ordered Zr0.5Ti0.5Cu in P4/mmm, #123 by MACE-MPA-0 (machine-learned potential) -> volume 16.1 A^3/atom
Th2Co3Au in P-6m2, #187 by DFT-PBEsol -> volume 18.9 A^3/atom
half-Heusler TiFeSb by DFT-PBEsol -> volume 16.9 A^3/atom
ordered SrHf0.5Zr0.5O3 in I4/m, #87 by DFT (LDA) -> volume 13.2 A^3/atom
Ge3C2 in Cm, #8 by PET-OMAD-S (machine-learned potential) -> volume 13.7 A^3/atom
C54 titanium disilicide in Fddd, #70 by DFT-PBE -> volume 14.2 A^3/atom [measured: volume = 14.14 Å³/atom (diffraction)]
ordered Cs0.5Rb0.5Br in P4/mmm, #123 by SevenNet-l3i5 (machine-learned potential) -> volume 39.8 A^3/atom
ordered Sc0.75Al0.25N in P-43m, #215 by DFT-PBEsol -> volume 13.2 A^3/atom
KLiNb2O6 in R3 by DFT-PBEsol -> volume 12.4 A^3/atom
In3NAs2 in Imm2, #44 by WC -> volume 23.7 A^3/atom
orthorhombic indium monosulfide in Pnnm, #58 by DFT-r2SCAN -> volume 24.9 A^3/atom [measured: volume = 23.29 Å³/atom (diffraction)]
trisodium oxybromide (Na3OBr) in Pm-3m, #221 by PW91 -> volume 19.7 A^3/atom
B2 LiAg by DFT-PBE -> volume 16.0 A^3/atom [measured: volume = 15.90 Å³/atom (diffraction)]
ordered Si0.75Ge0.25O2 in P3, #143 by DFT-PBEsol -> volume 15.7 A^3/atom
NaLi3H4 in Pm-3m by DFT-PBEsol -> volume 9.6 A^3/atom
ordered Mg0.25Zn0.75O in Imm2, #44 by rigid-ion Morse (force field) -> volume 10.9 A^3/atom